{"compound": "U3Fe2NiAl3", "space_group": "P-62m", "method": "MACE-MPA-0 (machine-learned potential)", "volume [Å³ per atom]": 16.5}
{"compound": "MgCoPd₂B", "space_group": "P4/mmm", "method": "PET-OMat-S (machine-learned potential)", "elastic constant C44 [GPa]": 60.66, "Poisson's ratio (Hill average)": 0.341, "longitudinal speed of sound in a polycrystal [km/s]": 5.300, "transverse speed of sound in a polycrystal [km/s]": 2.604, "elastic Debye temperature [K]": 365.9}
{"compound": "C4H10N2O4", "space_group": "P212121", "system": "-1% biaxial strain in the (001) plane", "measured": "unstrained C4H10N2O4 (P212121): optical gap = 5.1 eV (single crystal, UV-vis absorbance and diffuse reflectance edge)", "method": "r2SCAN+D3(BJ)", "computed smallest direct gap [eV]": 5.382}
{"compound": "FePtAl₂", "space_group": "P4/mmm", "method": "DFT (PBEsol)", "bulk modulus [GPa]": 201}
{"compound": "Ni2AuAgPb4", "space_group": "P2/m", "method": "BEEF-vdW", "computed band gap [eV]": 0.00}
{"compound": "U₂Cr₃Si", "space_group": "P6₃/mmc", "method": "MACE-MPA-0 (machine-learned potential)", "volume [Å³ per atom]": 15.0}
{"compound": "Cu₄CrTe₃Se", "space_group": "Cm", "method": "PBEsol+DMFT", "largest lasting moment of a d shell in the paramagnet [μB]": 3.274, "largest instantaneous moment of a d shell [μB]": 3.622}
{"compound": "CsNaBi₂Ti₄O₁₂", "space_group": "Amm2", "method": "DFT (PBEsol)", "remark": "doubtful", "hole mass (harmonic mean over directions) [m_e]": 1.497}
{"compound": "Pd2B", "space_group": "Pnnm", "system": "-1.6% uniaxial strain along [010]", "measured": "unstrained Pd2B (Pnnm): volume = 12.47 Å³/atom (diffraction)", "method": "PET-OMat-S (machine-learned potential)", "volume [Å³ per atom]": 12.9}
{"compound": "Al₂B₄NAs₅", "space_group": "Cm", "method": "r2SCAN0", "computed smallest direct gap [eV]": 1.652}
{"compound": "Fe₂Si₈As₃P₅", "space_group": "P1", "system": "P1 ordered phase, 47% dissimilar pairs", "method": "HSE06 hybrid DFT", "density [g/cm³]": 4.011, "mean distance to the nearest neighbour [Å]": 2.264, "lattice constant a [Å]": 6.098, "lattice constant b [Å]": 6.298, "lattice constant c [Å]": 8.608}
{"compound": "Ba₂CoNiSb₂", "space_group": "P-6m2", "method": "PBEsol+DMFT", "largest lasting moment of a d shell in the paramagnet [μB]": 1.445, "largest instantaneous moment of a d shell [μB]": 1.686}